Simulation summary

DFT-HSE06 run on Bi2Ta3Nb3S12 in P-62m, elements: Nb and Ta finished: minimum Nb/Ta site-exchange energy = -0.07 eV
HSE06+D3 run on Mg3Ge3Se4S2 in P-3m1 finished: atomic volume = 20 Å^3/atom
DFT-r2SCAN run on tetragonal ThSn4 in P4/mmm, (112) surface plane finished: surface energy γ = 0.6 J m-2
a learned potential, at 300 K with vibrations, on a structure that the potential relaxed and DFT didn't run on cubic MgNi2Cd in Fm-3m finished: volume at 300 K from a machine-learned potential including vibrational effects = 14.42 Å^3/atom
r2SCAN+rVV10 run on rhombohedral RuIr3GaGe3 in R3 finished: G = 37 GPa, Young's modulus (Y) = 101 GPa
r2SCAN+rVV10 run on rhombohedral CsLaTe2 in R-3m finished: atomic volume = 43 Å^3/atom
DFT-r2SCAN run on hexagonal potassium in P63/mmc finished: crystal density = 0.85 g/cm³, formation energy ΔEcp relative to the most competing phases = 0 meV atom⁻¹, cohesive energy (E_coh) = 0.85 eV atom⁻¹, DOS at EF = 0.74 per eV per atom [experiment: K (Im-3m): cohesive energy = 90 kJ/mol; K (bcc, Im-3m): density = 0.86 g/cm³]
DFT-HSE06 run on Li2CuVSe4 in P-42m finished: theoretical band gap = 2.0 eV
r2SCAN+U run on tetragonal GaTiSbO6 in P42nm finished: atomic volume = 11 Å^3/atom
DFT-HSE06 run on trigonal Ra4Ba4PtHf7O24 in P-3m1 finished: theoretical band gap = 4.5 eV
DFT-r2SCAN run on hexagonal tungsten disilicide finished: crystal density = 9.96 g/cm³, formation energy ΔEcp relative to the most competing phases = 72 meV atom⁻¹, cohesive energy (E_coh) = 6.01 eV atom⁻¹ [experiment: density = 10.12 g/cm³ (CrSi2 type (C40), X-ray density)]
r2SCAN+rVV10 run on hexagonal CsK2P in P63mc, (10-10) surface plane finished: surface energy γ = 0.2 J m-2
DFT-r2SCAN run on monoclinic CuVMoO6 in C2 finished: bulk modulus = 154 GPa
DFT-r2SCAN run on orthorhombic TaIrSi in Pnma finished: atomic volume = 15 Å^3/atom [experiment: volume = 14.64 Å³/atom (diffraction)]
DFT-r2SCAN run on rhombohedral AlTi3Si3O12N in R3, temperature: 300 finished: κL along c at 300 K (r2SCAN-BTE) = 9.97 W/(m K)
DFT-r2SCAN run on monoclinic Zn15In2P12 in C2/c finished: r2SCAN electronic dielectric constant = 11.79
Ziman's formula (on r2SCAN's electron-phonon coupling, with PBEsol's spin-orbit correction) run on hexagonal Y2BiTe in P63/mmc, spin-orbit: if heavy finished: d ln ρe-ph/dT at T = 300 K (r2SCAN, SOC-corrected where applicable) = 0.350 % per K
r2SCAN, for the best-conducting or the mean polarisation run on D022 TiAl3 in I4/mmm (remark: above a zero of ε1 at 0.97 eV that is too damped to count) finished: ħω_p of the lowest plasmon (most conductive polarisation or polarisation average) = 16.69 eV
r2SCAN+rVV10 run on orpiment (arsenic trisulfide) finished: bulk modulus = 21 GPa [experiment: bulk modulus = 13.3 GPa (monoclinic alpha (orpiment), 300 K, high-pressure powder XRD)]
DFT-HSE06 run on (NO)(SO2)(BF4) in P1 finished: theoretical Eg (direct) = 3.57 eV
DFT-r2SCAN run on rhombohedral CaLa3Rh4O14 in R-3m, (10-11) surface plane finished: surface energy γ = 1.0 J m-2
DFT-r2SCAN run on Heusler Ru2TiSn in Fm-3m finished: theoretical band gap = 0.1 eV
DFT-r2SCAN run on orthorhombic Li4Nd3Ge4 in Immm finished: G = 48 GPa, Young's modulus (Y) = 114 GPa
Boltzmann equation in r2SCAN+rVV10 run on Pt2SiS6 in C2/m finished: Wigner coherence term as a fraction of the total lattice thermal conductivity at 300 K (r2SCAN, Boltzmann transport) = 0.28 %, lattice thermal conductivity anisotropy ratio κ_max/κ_min at 300 K (BTE, r2SCAN) = 30.76, smallest principal value of the lattice thermal conductivity tensor at 300 K from the Boltzmann transport equation with r²SCAN = 2.07 W/(m K), mean relative spectral width of the phonon modes at 300 K from Boltzmann transport theory at the r²SCAN level = 0.46 %, average lattice thermal conductivity at 300 K (r2SCAN+rVV10) = 36.1 W/(m K)